DFT results

hcp zirconium, -1.5% biaxial strain in the (10-10) plane by DFT (PBE) (remark: without LO-TO splitting) -> ω_max(Γ) 158 cm^-1
TiSiC2 in P-4m2 by DFT (PBE) (remark: without LO-TO splitting) -> ω_max(Γ) 750 cm^-1
Zr3Si3N8 in R3 by DFT (PBEsol) (remark: without LO-TO splitting) -> ω_max(Γ) 888 cm^-1
ZnHfTa2O8 in P2 by MACE-MPA-0 (machine-learned potential) (remark: without LO-TO splitting) -> ω_max(Γ) 816 cm^-1
ordered Sn0.5Ge0.5 in Fm-3m by LAK (remark: without LO-TO splitting) -> ω_max(Γ) 53 cm^-1
ordered Cd0.5Zn0.5S in P-6m2 by rVV10 (remark: without LO-TO splitting) -> ω_max(Γ) 306 cm^-1
rutile tin dioxide in P42/mnm, -0.75% biaxial strain in the (110) plane by rigid-ion Morse (force field) (remark: without LO-TO splitting) -> ω_max(Γ) 872 cm^-1; vs experiment: unstrained SnO2 (rutile, P42/mnm): highest zone-centre phonon 777 cm⁻¹ (single crystal, B2g mode)
HgZnSTe in R3m, at 4 GPa by r2SCAN meta-GGA (remark: without LO-TO splitting) -> ω_max(Γ) 322 cm^-1
ScAg2 in I4/mmm, +0.5% uniaxial strain along [110] by PET-OMat-S (machine-learned potential) (remark: without LO-TO splitting) -> ω_max(Γ) 203 cm^-1
antiperovskite Sr3SnO in Pm-3m by r2SCAN meta-GGA (remark: without LO-TO splitting) -> ω_max(Γ) 253 cm^-1
gallium arsenide, +2% uniaxial strain along [111], other dimensions held by MACE-MPA-0 (machine-learned potential) (remark: without LO-TO splitting) -> ω_max(Γ) 242 cm^-1; vs experiment: unstrained GaAs (F-43m): highest zone-centre phonon 269.1 cm⁻¹ (polycrystal, 295 K, micro-Raman)
gallium(II) sulfide, 2D sheet by DFT (PBE) (remark: without LO-TO splitting) -> ω_max(Γ) 348 cm^-1
wurtzite cadmium oxide in P63mc, +1% biaxial strain in the (11-20) plane by DFT (PBE) (remark: without LO-TO splitting) -> ω_max(Γ) 429 cm^-1; vs experiment: unstrained CdO (rocksalt, Fm-3m): highest zone-centre phonon 262 cm⁻¹ (infrared measurements)
TiVCN in P4/mmm, on the lattice of TiNbCN by WC (remark: without LO-TO splitting) -> ω_max(Γ) 564 cm^-1
fluorite-type CoSi2 in Fm-3m by DFT (PBE) (remark: without LO-TO splitting) -> ω_max(Γ) 335 cm^-1
CSi3 in P3m1 by PET-MAD-S 1.6 (machine-learned potential) (remark: without LO-TO splitting) -> ω_max(Γ) 775 cm^-1
TaSbO5 in I4mm by CHGNet 0.3.0 (machine-learned potential) (remark: without LO-TO splitting) -> ω_max(Γ) 941 cm^-1
ZrMo3N4 in C2/m by DFT (PBEsol) (remark: without LO-TO splitting) -> ω_max(Γ) 650 cm^-1
L10 NiPt in P4/mmm by r2SCAN meta-GGA (remark: without LO-TO splitting) -> ω_max(Γ) 236 cm^-1
KZnLaH6 in P3m1 by DFT (PBEsol) (remark: without LO-TO splitting) -> ω_max(Γ) 1305 cm^-1
Cu2ZnSnO4 in P-3m1 by rigid-ion Morse (force field) (remark: without LO-TO splitting) -> ω_max(Γ) 1012 cm^-1
tantalum diselenide, 2D sheet by MACE-MPA-0 (machine-learned potential) (remark: without LO-TO splitting) -> ω_max(Γ) 235 cm^-1
anatase (titanium dioxide), -1.5% biaxial strain in the (001) plane by DFT (PBEsol) (remark: without LO-TO splitting) -> ω_max(Γ) 657 cm^-1; vs experiment: unstrained TiO2 (anatase, I41/amd): highest zone-centre phonon 639 cm⁻¹ (powder, Raman)
GeSSe, 2D sheet by MACE-MPA-0 (machine-learned potential) (remark: without LO-TO splitting) -> ω_max(Γ) 304 cm^-1